Simulation summary

Task: estimate the PBEsol result for VO (space group F-43m) (remark: not the ground state).
Answer: magnetization M 0.90 μB/atom

Task: estimate the HSEsol result for SnMnF6 (space group P-1, #2).
Answer: magnetization M 0.00 μB/atom

Task: estimate the LDA result for Al2Fe5Cr (space group I4/mmm, #139) (+1.2% uniaxial strain along [001]).
Answer: magnetization M 0.43 μB/atom

Q: What does PBEsol give for AgTlRuF6 (space group F-43m)?
A: The magnetization M is 0.22 μB/atom.

Q: What does vdW-DF-C09 give for NiFe7 (space group Cmmm, #65) (+3.6% biaxial strain in the (001) plane)?
A: The magnetization M is 2.07 μB/atom.

Q: What does rSCAN give for VNbZrN3 (space group Imm2, #44) (-2.4% biaxial strain in the (001) plane)?
A: The magnetization M is 0.24 μB/atom.

Q: What does PBEsol give for Sn6Mn (space group Cmcm, #63)?
A: The magnetization M is 0.43 μB/atom.

Q: What does PBEsol give for Ti2WCr3C6 (space group C2/m, #12) (-3% uniaxial strain along [010])?
A: The magnetization M is 0.16 μB/atom.

Q: What does PBEsol give for GdSH (space group P4/nmm, #129) (at 6 GPa)?
A: The magnetization M is 2.33 μB/atom.

Q: What does PBEsol give for Ni3Mn2 (space group R-3m, #166) (-2.4% biaxial strain in the (10-10) plane) (remark: doubtful)?
A: The magnetization M is 0.24 μB/atom.

Q: What does r2SCAN+rVV10 give for C10H8Br2F2Sb2Ni (space group P-1) (on the lattice of C10H8Br2F2Sb2Pt)?
A: The magnetization M is 0.08 μB/atom.

Task: estimate the rVV10+U result for MnCd4S4Se (space group I-4, #82) (spins ferromagnetic).
Answer: magnetization M 0.50 μB/atom

Task: estimate the HSE06 result for Cr4InTe8 (space group F-43m) (spins up-up-down-down).
Answer: magnetization M 0.00 μB/atom

Q: What does PBEsol give for Cu2AgAlNi12 (space group P-1, #2) (+3% biaxial strain in the (010) plane)?
A: The magnetization M is 0.30 μB/atom.

Q: What does vdW-DF-cx+SOC give for V3Se2Te4 (space group P-6m2, #187)?
A: The magnetization M is 0.29 μB/atom.

Q: What does PBEsol give for Co5Y (space group P6/mmm, #191) (+1% uniaxial strain along [11-20])?
A: The magnetization M is 1.18 μB/atom.
Experimentally, unstrained Co5Y (P6/mmm) has a saturation moment per atom of 1.383 μB (low-temperature magnetization).

Task: estimate the r2SCAN result for Ni8Co2Ir (space group C2/m, #12) (-3% uniaxial strain along [010], other dimensions held).
Answer: magnetization M 0.92 μB/atom

Task: estimate the PBEsol result for Ni2Co3Mo3 (space group Pmm2, #25).
Answer: magnetization M 0.46 μB/atom

Q: What does SCAN+rVV10 give for CoIrScGe (space group F-43m, #216) (at 15 GPa)?
A: The magnetization M is 0.25 μB/atom.

Q: What does r2SCAN give for Ni2Co4TaTi (space group Pmm2, #25) (remark: doubtful)?
A: The magnetization M is 0.34 μB/atom.

Task: estimate the N12 result for MnCuNaSe2 (space group Cm, #8).
Answer: magnetization M 0.00 μB/atom

Q: What does HSE06 give for Ni4PdCo (space group Pm, #6)?
A: The magnetization M is 0.99 μB/atom.

Q: What does PBEsol give for CuCdZn5O7 (space group R3m)?
A: The magnetization M is 0.02 μB/atom.

Task: estimate the LDA result for VAlO3 (space group P63/mmc).
Answer: magnetization M 0.40 μB/atom